DFT results

With r2SCAN, we obtain for hexagonal CuBa2LiP2 in P-6m2 a mean κ_lat (T = 300 K) of 1.761 W m-1 K-1, a lattice thermal conductivity perpendicular to the c axis at 300 K of 1.618 W m-1 K-1, a c-axis phonon thermal conductivity κph at T = 300 K of 2.047 W m-1 K-1 and a κl,avg (300 K, no isotope scattering) of 1.786 W m-1 K-1.
With r2SCAN+SOC, we obtain for hexagonal Pd2Ge in P-62m an atomic volume of 15.0 Å^3/atom.
Calculations on rhombohedral Al3InSb4 in R3m with GW (G₀W₀@PBEsol) yield a calculated band gap of 1.31 eV.
With HSE06, we obtain for orthorhombic Al3RhCu2 in Cmmm a formation energy of -0.62 eV atom⁻¹.
Calculations on TaNb2CN2 in Cm with PBEsol+DMFT yield a highest long-lived on-site d-electron moment in the paramagnetic (PM) phase of 0.088 Bohr magnetons, a largest instantaneous d-shell moment m_inst of 1.606 Bohr magnetons and a quasiparticle mass enhancement of 1.062.
Calculations on rhombohedral gallium(II) sulfide (GaS) in R-3m (-1.5% uniaxial strain along [0001]) with TPSSh yield a calculated minimum direct band gap of 2.328 eV. When GaS (3-layer polytype, R-3m) is measured, the band gap is 2.55 eV (film, room-temperature photoluminescence).
Calculations on RuIn3 in P42/mnm with HSE06 yield a calculated band gap of 0.59 eV.
With r2SCAN, we obtain for tetragonal AlAgCd2Te4 in I-42m an electron band mass of 0.12 m₀.
Calculations on orthorhombic dipotassium disulfide (KS) in Immm with PBEsol+D3 yield a calculated minimum direct band gap of 1.824 eV.
With PBEsol+D3(BJ), we obtain for rhombohedral ZnMg3STe3 in R3m a formation energy of -0.75 eV atom⁻¹.
With PET-OMat-S (machine-learned potential), we obtain for monoclinic nickel tantalate (NiTa2O6) in C2/m a lowest q = 0 optical phonon frequency ν_opt (minus sign if imaginary) of -101.7 cm^-1.
With r2SCAN, we obtain for rhombohedral SnSi7 in R3m (-2% biaxial strain in the (0001) plane) an atomic volume of 21.1 Å^3/atom.
With PBEsol, we obtain for YSn3As4 in Pm-3m an atomic volume of 23.8 Å^3/atom.
With PBEsol, we obtain for orthorhombic CuPdRhHf in Pmmm a N(E) within ~0.2 eV of EF of 0.217 states/eV per atom, an avg. Fermi velocity vF of 3.467 10⁵ m/s, a polycrystalline shear modulus in the Voigt-Reuss-Hill approximation of 93.16 GPa, a Hill-averaged Young's modulus of 242.2 GPa, an unscreened plasma energy averaged over polarisation directions of 2.686 eV and a ρ0λ averaged over transport directions of 41.22 10⁻¹⁶ Ω m².
With N12, we obtain for hexagonal InKO2 in P63/mmc a polycrystalline shear modulus in the Voigt-Reuss-Hill approximation of 49.37 GPa, a Hill-averaged Young's modulus of 126.4 GPa, a single-crystal elastic constant C11 of 190.2 GPa, a single-crystal elastic constant C12 of 73.44 GPa and a single-crystal elastic constant C13 of 43.52 GPa.
With HSE06, we obtain for tetragonal AlW2Si3 in P4mm a N(E) within ~0.2 eV of EF of 0.276 states/eV per atom.